Computed values

CoV (space group Pm-3m), under uniaxial strain of -0.5% in the [110] direction; LAK; magnetic moment 0.99 μB per atom
Ru$_{6}$Al$_{5}$Sn (space group Cmmm), using the Ru$_{6}$Al$_{5}$Ge cell parameters; mBEEF; density of electronic states g(E) within roughly 0.4 eV on either side of the Fermi level 0.638 states/eV per atom
CsLaOTe (space group R3m); HSEsol; calculated direct gap E$_{g}$,dir 1.384 eV
NpAu$_{2}$Si$_{2}$ (space group I4/mmm); GGA-PBEsol; average volume per atom 17.9 A^3/atom [experiment: volume = 18.44 Å³/atom (diffraction)]
W2TiMoTe8 (space group Pmm2); HSE06; calculated energy band gap 0.00 eV
Sc$_{2}$VPO$_{8}$ (space group I-4m2), pressure: 3 GPa; PBEsol+U; hole effective mass m$_{h}$* harmonically averaged over directions 4.880 m₀
ScAl$_{2}$SiNO (space group R-3m); GGA-PBEsol; formation enthalpy -1.38 eV per atom
Hf$_{2}$CSe MAX phase, (0001)-plane biaxial strain: +0.8%; r²SCAN; unit-cell parameter a 3.457 Å; cell length c 12.33 Å; density 11.66 g/cc; average nearest-neighbor distance 2.424 Å; shortest Se–X distance (X in the first shell) 2.771 Å; distance from selenium to the furthest atom in its first coordination sphere 2.771 Å [experiment: unstrained Hf2CSe (P63/mmc): a = 3.42 Å (powder, 303 K, X-ray diffraction)]
BaSrHg$_{2}$Sb$_{2}$ (space group P-3m1), pressure: 2 GPa; r²SCAN; unit-cell parameter a 5.143 Å; cell length c 7.995 Å; density 7.884 g/cc; average nearest-neighbor distance 3.159 Å; shortest Hg–X distance (X in the first shell) 3.010 Å; distance from mercury to the furthest atom in its first coordination sphere 3.414 Å
Li3CrH6 (space group C2/m); GGA-PBEsol; average volume per atom 8.0 A^3/atom
tetragonal WO3 (space group P4/ncc), +0.75% uniaxial strain along [001]; PET-OMAD-S (machine-learned potential); average volume per atom 13.7 A^3/atom [experiment: unstrained WO3 (P4/ncc): volume = 13.74 Å³/atom (diffraction)]
BaAu (space group Pnma); r²SCAN; unit-cell parameter a 8.354 Å; b-axis lattice constant 4.995 Å; cell length c 6.409 Å; density 8.303 g/cc; average nearest-neighbor distance 3.265 Å; min. NN distance for Au 3.130 Å [experiment: a = 8.331, b = 4.931, c = 6.393 Å (diffraction, on the paper's own axes)]